DFT results

TiWO4 (titanium tungsten oxide) [Cmmm] (biaxially strained by +1.2% in the (001) plane) was studied in revPBE, where its density of states within about 0.2 eV of the Fermi level equals 0.629 states/eV per atom.

In4Te2SeS [Cm] was studied in HSE06@PBE, where its computed band gap equals 0.82 eV.

Within PBE+U, NaTl2CoF6 (sodium thallium cobalt fluoride) [P-1] is found to have a formation energy of -2.36 eV/atom.

CuSb4AlTe8 [C2/m] (uniaxial [010] strain of +2%) was studied in rev-vdW-DF2, where its longest distance from Sb to its first shell of neighbours equals 3.309 Å and its mean transverse strain equals -0.682 %.

Within PBE, intermetallic RuRh [P2/m] (biaxially strained by +2.25% in the (010) plane) is found to have a volume of 14.4 Å³/atom.

Cd2Hg2ZnTe5 (cadmium mercury zinc telluride) [Imm2] was studied in PET-OMat-S (machine-learned potential), where its bulk modulus equals 35 GPa.

Al5P2As2Sb [R3m] was studied in PBE, where its density equals 3.289 g/cm³, its mean distance to the nearest neighbour equals 2.447 Å, its lattice constant a equals 4.055 Å, its lattice constant c equals 49.83 Å and its mean distance from the Al site to its 4 nearest neighbours equals 2.488 Å.

Y4Te3 (yttrium telluride) [R-3m] was studied in optB88-vdW, where its density of states within about 0.2 eV of the Fermi level equals 0.663 states/eV per atom.

MgZn2O3 (magnesium zinc oxide) [R3] (biaxially strained by +2.4% in the (0001) plane) was studied in rigid-ion Morse (force field), where its energy relative to the unstrained cell equals 5.319 meV/atom and its mean in-plane stress, positive in tension equals 2.412 GPa.

Within PBE, a nanosheet of LuLaTe6 (lutetium lanthanum telluride) (under an in-plane biaxial strain of +0.75%) (remark: doubtful) is found to have a work function of 5.03 eV.

alpha-Li2O (biaxially strained by +1% in the (111) plane) was studied in r2SCAN, where its lattice constant a equals 4.585 Å, its density equals 2.059 g/cm³, its mean distance to the nearest neighbour equals 1.975 Å, its shortest distance from O to its first shell of neighbours equals 1.975 Å, its longest distance from O to its first shell of neighbours equals 1.989 Å and its strain normal to the (111) plane equals -0.634 %. As measured, unstrained Li2O (Fm-3m) has a = 4.61 Å (300 K, neutron diffraction) and a density of 2 g/cm³ (293 K).

Laves phase KBi2 was studied in PET-OMat-S (machine-learned potential), where its volume equals 36.8 Å³/atom.